Simulation summary

At the TPSSh level, Re substituting for Si in InSiTe3 (space group P-31m) (16.7% Re) (remark: doubtful: the k-mesh, or the interpolation on it, may be too coarse) shows a theoretical maximum gap around the Fermi energy of 0.386 eV and a theoretical occupied-unoccupied gap of 0.386 eV.
According to PBEsol, Hf2Y2N3 (space group C2/m, #12) has a N(E) within ~0.2 eV of EF of 0.333 states/eV per atom.
According to r2SCAN, InGa2P3 (space group C2) has a volume per atom of 22.0 Å³ per atom.
According to HSE06, the (110) surface of IrCo2Ga (space group F-43m) (4.1 Å film) (remark: doubtful) has a work function Φ of 4.50 eV.
At the r2SCAN+rVV10 level, Al8Fe4Lu (space group I4/mmm, #139) shows a N(E) within ~0.4 eV of EF of 0.461 states/eV per atom, a DOS spin polarization near EF of -39.58 % and a largest local spin magnetic moment μ_spin of 1.949 Bohr magnetons. When Al8Fe4Lu (I4/mmm) is measured, the ordered moment is 1.3 μB (for Fe).
According to PET-MAD-S 1.6 (machine-learned potential), the (11-20) surface of Zn4CdSe4Te (space group R3m, #160) (6.1 Å thick layer) has a specific surface energy of 0.36 J/m2.
According to mBEEF, VTaMgO6 (space group Cm, #8) (remark: doubtful) has a conduction-band effective mass of 2.43 m0.
At the r2SCAN level, the (100) surface of Ni2Ce2Mg (space group P4/mbm, #127) (3.7 Å thick layer) shows a magnetization M of 0.48 μB per atom.
At the HSE06 level, Ga3RhSr (space group I4mm, #107) shows a N(E) within ~0.4 eV of EF of 0.414 states/eV per atom.
According to rev-vdW-DF2, Sn4S2OSe3Te2 (space group Pm, #6) has a N(E) within ~0.4 eV of EF of 0.307 states/eV per atom.
According to PBEsol, YSc2Hf3Ir6 (space group Immm) has a volume per atom of 17.1 Å³ per atom.
According to PBEsol, the (0001) surface of Bi3Au3Ba (space group P6_3/m, #176) (12.0 Å thick layer) has a N(E) within ~0.2 eV of EF of 0.270 states/eV per atom.
According to WC, the (010) surface of Y2Rh2In (space group Immm) (11.6 Å film) has a N(E) within ~0.2 eV of EF of 0.684 states/eV per atom.
At the PBEsol+DMFT level, the (110) surface of Pt3Co (space group Pmmm, #47) (8.8 Å thick layer) shows a largest lasting magnetic moment of any d shell in the paramagnetic regime of 1.746 Bohr magnetons and a maximum instantaneous local moment of a d shell of 1.996 Bohr magnetons.
According to HSE06, a substitutional Pb impurity at the Sn site in SnPd2Ca (space group P6_3/mmc, #194) (1 out of 8) has a substitutional energy of 0.64 eV.
According to HSE06, a neutral In monovacancy (4-fold site) in In5MgSe8 (space group I-4m2, #119) (relative to the pure elements, supercell of 28 atoms) (remark: doubtful: it includes the strain energy of another functional's geometry) has a formation energy E_f of 1.10 eV.
According to PBEsol, the (110) surface of AgScCs2F6 (space group Fm-3m, #225) (12.6 Å thick layer) has a theoretical energy band gap of 2.80 eV.
According to r2SCAN, the (001) surface of Ni4TaP2 (space group P4_2/mnm, #136) (8.7 Å thick layer) has a specific surface energy of 2.17 J/m2.
According to HSE06, the (100) surface of TaAuAl (space group P4/nmm) (8.5 Å film) has a N(E) within ~0.2 eV of EF of 0.442 states/eV per atom.
According to HSE06, Al8AsP3Sb4 (space group R-3m) has a theoretical energy band gap of 0.00 eV.
At the HISS level, the (100) surface of Zn13Ni (space group C2/m, #12) (10.4 Å thick layer) shows a theoretical energy band gap of 0.00 eV.
At the SevenNet-l3i5 (machine-learned potential) level, Mn10FeOs (space group P1) shows a ΔEf of -0.03 eV/atom.
According to r2SCAN, the (010) surface of Pd5Te (space group C2/m, #12) (11.9 Å thick layer) has an average nearest-neighbor distance of 2.596 Å, a slab thickness between the outermost nuclei of 11.24 Å and a minimum atomic pair distance r_min of 2.532 Å.
According to PBEsol, HgBeS2 (space group Pmn2_1, #31) (remark: doubtful) has a relative permittivity εr (electronic contribution, averaged over directions) of 7.548 and a static refractive index n(0) averaged over directions of 2.747.